Calculated properties

Zr<sub>2</sub>N<sub>2</sub>Te in Immm
functional: PET-OMAD-S (machine-learned potential)
bulk modulus: 108 GPa

SnS<sub>2</sub> in R-3m, uniaxial strain ∥ [1-100]: +2.4%
functional: HSE06+D3
lattice constant c: 18.38 Å
density: 4.219 g/cm³
mean distance to the nearest neighbour: 2.553 Å
shortest distance from S to its first shell of neighbours: 2.553 Å
longest distance from S to its first shell of neighbours: 2.593 Å
mean transverse strain: -0.553 %
expt.: unstrained SnS2 (α): density = 4.5 g/cm³

HfSn<sub>4</sub>S<sub>7</sub>Se<sub>3</sub> in P3m1
functional: GW (G₀W₀@HSE06)
calculated smallest direct gap: 2.231 eV

C<sub>2</sub>H<sub>8</sub>N<sub>6</sub>NiS<sub>2</sub> in P2<sub>1</sub>/c
functional: r2SCAN+rVV10
mean electron effective mass: 2.70 m_e

BaMg<sub>2</sub>Ag<sub>4</sub> in I4/mmm
functional: r2SCAN meta-GGA
formation energy: -0.21 eV/atom

Tl2Te in P-3m1, +4.5% biaxial strain in the (0001) plane
functional: DFT (PBEsol)
remark: doubtful: it relaxed to a cell whose proportions differ from the given one's by over 8%
calculated smallest direct gap: 0.852 eV

C3BrN in P21/m, at 8 GPa
functional: HSE06+D3
mean electron effective mass: 0.68 m_e

Cu<sub>3</sub>P<sub>2</sub>O<sub>8</sub> in P-1
functional: DFT (PBEsol)
remark: not the ground state
transverse speed of sound in a polycrystal: 3.030 km/s
elastic Debye temperature: 449.7 K

ordered WS<sub>1.5</sub>Se<sub>0.5</sub> in R3m
functional: r2SCAN+D3(BJ)
lattice constant a: 3.200 Å
lattice constant c: 75.41 Å
density: 8.085 g/cm³
mean distance to the nearest neighbour: 2.426 Å
shortest distance from Se to its first shell of neighbours: 2.516 Å
longest distance from Se to its first shell of neighbours: 2.517 Å

wolframite-type InVO<sub>4</sub>, +2.4% (001) biaxial strain, out-of-plane dimension fixed
functional: DFT (PBEsol)
mean electron effective mass: 1.85 m_e

PuOs2Ge2 in I4/mmm
functional: PET-OMat-S (machine-learned potential)
elastic constant C44: 63.73 GPa
Poisson's ratio (Hill average): 0.331
longitudinal speed of sound in a polycrystal: 4.011 km/s
transverse speed of sound in a polycrystal: 2.015 km/s
elastic Debye temperature: 255.7 K

CsCl-type CsBr in Pm-3m, -0.8% biaxial strain in the (110) plane
functional: HSE06 hybrid DFT
remark: doubtful
hole mass (harmonic mean over directions): 1.298 m_e

Hf2Co3NiSi4 in C222
functional: HISS
density of states within about 0.2 eV of the Fermi level: 0.314 states/eV per atom

La<sub>6</sub>YSe<sub>8</sub> in Fm-3m
functional: MS-PBEl
calculated band gap: 0.00 eV

Ti<sub>3</sub>NbCu<sub>2</sub> in P4/mmm
functional: PET-MAD-S 1.6 (machine-learned potential)
shear modulus (Hill average): 34.31 GPa
Young's modulus (Hill average): 94.22 GPa
elastic constant C11: 152.7 GPa
elastic constant C12: 128.1 GPa
elastic constant C13: 111.0 GPa
elastic constant C33: 127.4 GPa

MoNb<sub>6</sub>Au in Amm2
functional: r2SCAN meta-GGA
density: 10.05 g/cm³
mean distance to the nearest neighbour: 2.797 Å
lattice constant a: 3.359 Å
lattice constant b: 9.200 Å
lattice constant c: 9.091 Å
mean distance from the Mo site to its 14 nearest neighbours: 3.010 Å

Pd<sub>9</sub>Pb<sub>2</sub>Ge in P-3m1
functional: r2SCAN meta-GGA
formation energy: -0.31 eV/atom

In<sub>2</sub>Al<sub>5</sub>As<sub>4</sub>P<sub>3</sub> in R3m
functional: r2SCAN meta-GGA
hole mass (harmonic mean over directions): 0.309 m_e

ReSSe in P3m1
functional: MGGAC
calculated band gap: 0.00 eV
expt.: ReSSe (alloy, P-1): optical gap = 1.39 eV (exciton peak in optical absorption)

Ir<sub>2</sub>Ni<sub>2</sub>Cu<sub>2</sub>AlGa<sub>5</sub> in I4mm
functional: r2SCAN meta-GGA
volume: 13.0 Å³/atom

stannite Cu<sub>2</sub>HgSnS<sub>4</sub>, under 4 GPa pressure
functional: HSE06 hybrid DFT
onset of strong absorption (10 per μm): 1.955 eV
reflectance at 589 nm: 27.95 %
refractive index at 589 nm: 3.141
extinction coefficient at 589 nm: 0.539
refractive index at 193 nm: 2.329
extinction coefficient at 193 nm: 1.685

Mg<sub>2</sub>Fe<sub>3</sub>Al in R-3m
functional: r2SCAN meta-GGA
density of states within about 0.2 eV of the Fermi level: 0.649 states/eV per atom
spin polarisation near the Fermi level: -56.08 %
largest spin moment on one atom: 2.676 μB

Sr<sub>2</sub>SeI<sub>2</sub> in P-3m1
functional: r2SCAN+rVV10
calculated smallest direct gap: 3.865 eV

ordered Mg<sub>0.25</sub>Zn<sub>0.75</sub>O in Cm
functional: LAK
hole mass (harmonic mean over directions): 0.882 m_e

sphalerite ZnTe, under +2.4% shear between [110] and [001]
functional: MACE-MPA-0+D3(BJ) (machine-learned potential)
energy relative to the unstrained cell: 1.498 meV/atom
shear stress: 0.700 GPa

Al3In3P2N3Sb in Pmm2, +0.5% biaxial strain in the (100) plane
functional: r2SCAN meta-GGA
lattice constant a: 3.904 Å
lattice constant b: 10.44 Å
lattice constant c: 5.427 Å
density: 4.891 g/cm³
mean distance to the nearest neighbour: 2.153 Å
shortest distance from Sb to its first shell of neighbours: 2.569 Å

BiAsTe in Pnma
functional: r2SCAN meta-GGA
calculated smallest direct gap: 0.459 eV

Ta<sub>5</sub>VCr<sub>2</sub> in I4/mmm, +4.5% (110) biaxial strain, out-of-plane dimension fixed
functional: HSE06 hybrid DFT
energy relative to the unstrained cell: 83.22 meV/atom
mean in-plane stress, positive in tension: 17.36 GPa

SrGeZnSb<sub>2</sub> in Cmc2<sub>1</sub>
functional: DFT (PBEsol)
density of states within about 0.2 eV of the Fermi level: 0.137 states/eV per atom

AgCdPS<sub>4</sub> in I-4, lattice parameters set to NaCdPS<sub>4</sub> values
functional: HSE06 hybrid DFT
calculated smallest direct gap: 3.248 eV

Ge<sub>2</sub>Ga<sub>2</sub>S<sub>5</sub> in P-3m1, -3.6% (0001) biaxial strain, out-of-plane dimension fixed
functional: rev-vdW-DF2
density of states within about 0.2 eV of the Fermi level: 0.144 states/eV per atom
energy relative to the unstrained cell: 26.66 meV/atom
mean in-plane stress, positive in tension: -6.555 GPa

CuCo<sub>2</sub>CrO<sub>4</sub> in C2/m, biaxial ε<sub>∥</sub> = +0.8%, (001) plane
functional: PET-OMat-S (machine-learned potential)
volume: 10.6 Å³/atom